Simulation summary

At the DFT (r2SCAN) level, CrN (P63mc) (on the lattice of MoN) (remark: doubtful; without LO-TO splitting) shows a top zone-centre optical mode of 602 cm⁻¹. As measured, CrN (Fm-3m) has a highest zone-centre phonon of 403 cm⁻¹ (film, 300 K, far-infrared ellipsometry).